Computed values

formula; space group; case; method; remark; result; measured
FeB; Pnma; (001) surface, 4.0 Å film; DFT-PBEsol; -; net magnetization 0.98 Bohr magnetons per atom; -
Ag2GeS3; Cmc21; (100) surface, 5.8 Å film; DFT-PBEsol; -; electron affinity 4.19 eV; -
Ga2AlPAs2; P3m1; (11-20) surface, 5.9 Å film; HSE06@PBE; -; ionization energy 5.65 eV; -
RuIr₆; C2/m; neutral point defect v_Ir (next to 11 Ir and 1 Ru), 28-atom cell, Ru-rich; PW91; doubtful: it includes the strain energy of another functional's geometry; energy of formation 1.83 eV; -
Sc2AlN3; C2/m; (100) surface, 9.2 Å film; DFT-PBE; doubtful: it includes the strain energy of another functional's geometry; surface formation energy 2.75 J/m²; -
Be₆P₂BiAs; Fmm2; -; DFT-PBEsol; -; enthalpy of formation 0.01 eV per atom; -
HgSiN₂; P3m1; -; DFT (LDA); -; theoretical energy gap 0.00 eV; -
Sr₂TiFeO₆; Fm-3m; point defect Ba_Sr, 1 in 8; DFT-r2SCAN; -; substitution energy 0.41 eV; -
Al₄P₃As; Cm; -; PET-OMat-S (machine-learned potential); -; volume 21.5 A^3/atom; -
(010)-oriented SnGe₂ surface; Imm2; 12.8 Å film, hydrogen-capped; DFT-PBE; -; ionization energy 4.41 eV; -
GaAl₂N₃; Cm; neutral point defect v_N (site 6 of 6), 24-atom cell; DFT (LDA); -; "theoretical max. energy gap near E_F 2.204 eV; theoretical HOMO-LUMO energy gap ΔE_HL 0.000 eV"; GaAl2N3 (alloy, P63mc): band gap 4.87 eV (film, optical transmittance and reflectance)
MgSn₃O₄; I4mm; neutral point defect Mg_Sn (site 2 of 2), 32-atom cell; r2SCAN+D3(BJ); -; "average nearest-neighbor outward relaxation at the defect site 0.067 angstrom; max. displacement of host atoms 0.145 angstrom"; -
AlGa₃Te₂SeS; P3m1; -; PET-OMAD-S+D3(BJ) (machine-learned potential); -; volume 24.9 A^3/atom; -
CuGaO₂ (copper gallium oxide); R3m; ultrathin sheet, 1 layer; DFT (LDA); doubtful: it includes the strain energy of another functional's geometry; enthalpy of formation -1.27 eV per atom; -
silver subfluoride (Ag2F); P-3m1; C substituting for F, 25% C; DFT-r2SCAN; doubtful; DOS within ~0.4 eV of E_F 0.377 states/eV per atom; -
Ti4Al2CN; P-3m1; (10-10) surface, 7.9 Å film; DFT-PBE; -; "mean distance to the closest neighbouring atom 2.229 angstrom; slab thickness between the outermost nuclei 6.968 angstrom; closest atom–atom distance 2.030 angstrom"; -
In₆Se₅S; Cm; ultrathin sheet, 1 layer; PBE+D3(BJ); doubtful; ionization energy 6.06 eV; -
Ag; Fm-3m; -; WC; -; DOS within ~0.4 eV of E_F 0.287 states/eV per atom; -
Ga3P2As; P3m1; (11-20) surface, 7.8 Å film; DFT-PBEsol; -; "mean distance to the closest neighbouring atom 2.349 angstrom; slab thickness between the outermost nuclei 6.583 angstrom; closest atom–atom distance 2.319 angstrom"; -
TiVGe₂Si₂; F222; -; DFT-r2SCAN; -; "unit cell dimension a 4.786 angstrom; b lattice parameter 8.293 angstrom; cell length c 8.549 angstrom"; -
LaAlO3; I4/mcm; -; LAK; -; theoretical smallest valence-to-conduction band gap at the same k-point 4.326 eV; LaAlO3 (perovskite, R-3c): band gap 5.6 eV
LiNaAg2O2; C2/c; neutral Ag-on-Na antisite, 24-atom cell; DFT-PBE; -; max. displacement of host atoms 0.097 angstrom; -
MgZn5O6; P3m1; -; DFT-PBE; -; volume 12.3 A^3/atom; -
In3Ga3Se4Te2; Cm; -; PET-OMat-S+D3(BJ) (machine-learned potential); -; "arithmetic mean of the Voigt and Reuss shear moduli 15.10 GPa; Young's modulus E in the Hill approximation 38.09 GPa; ν_VRH 0.261"; -